| formula | space group | system | experimental value | functional | remark | result |
|---|---|---|---|---|---|---|
| YScGa2N4 | C2/m | - | - | MACE-MPA-0 (machine-learned potential) | doubtful: the cell is unstable against strain in DFT | B0 128 GPa |
| AlGaB3N5 | R3m, No. 160 | +1.5% biaxial strain in the (0001) plane, other dimensions held | - | HSEsol | - | calculated band gap Eg 3.80 eV |
| W3Ti2TaC3 | P3m1, No. 156 | - | - | DFT-r2SCAN | - | crystallographic density Dx 12.52 g/cm³; avg. NN distance rNN 2.128 Å; cell length a 3.037 Å; length of lattice vector c 14.35 Å; average of the 3 shortest interatomic distances from the Ti site 2.122 Å |
| In7P2As2Sb3 | R3m | -2.4% uniaxial strain along [0001] | - | DFT-r2SCAN | - | lowest zone-centre optic mode frequency (negative when imaginary) 22.74 cm-1 |
| Y2GaInN4 | R3m, No. 160 | +1.2% uniaxial strain along [11-20] | - | DFT-r2SCAN | without LO-TO splitting | highest Γ-point phonon frequency 660 cm-1 |
| ordered Ta0.25Nb1.75Mo | I4/mmm, No. 139 | - | - | DFT-r2SCAN | - | V/N 17.1 A^3/atom |
| HgYCsBr6 | P312, No. 149 | - | - | evGW@r2SCAN | - | calculated minimum vertical band gap 5.137 eV |
| ordered Sr0.5Ca1.5Ga | P4mm, No. 99 | - | - | DFT-PBEsol | - | bulk resistivity at room temperature 35.0 uOhm cm |
| AsOF | P-1, No. 2 | at 4 GPa | - | SevenNet-l3i5+D3(BJ) (machine-learned potential) | - | lowest zone-centre optic mode frequency (negative when imaginary) 101.7 cm-1 |
| InAu3 | I4/mmm, No. 139 | - | InAu3 (Pmmn): volume 17.98 Å³/atom (diffraction) | MACE-MPA-0 (machine-learned potential) | - | V/N 19.0 A^3/atom |
| ZnMoO4 | P2/c | - | highest zone-centre phonon 878 cm⁻¹ (powder, FT-Raman) | DFT-HSE06 | without LO-TO splitting | highest Γ-point phonon frequency 917 cm-1 |
| HfZr2Al | P4/mmm | - | - | rVV10 | - | D(E) averaged from about 0.2 eV below to about 0.2 eV above EF 0.785 states/eV per atom |
| LaInSiSn | Pmmm, No. 47 | on the lattice of LaInGaSn | - | DFT-HSE06 | - | calculated band gap Eg 0.00 eV |
| Ag2CdSiTe4 | I-42m | - | - | vdW-DF3-opt2 | - | V/N 31.2 A^3/atom |
| Sr4SbTe2Cl | I4/mmm, No. 139 | - | - | rVV10 | - | directionally averaged hole effective mass (harmonic mean) 0.427 m₀ |
| CdSrBa2S4 | P2/m, No. 10 | - | - | MS-B86bl | - | directionally averaged hole effective mass (harmonic mean) 0.687 m₀ |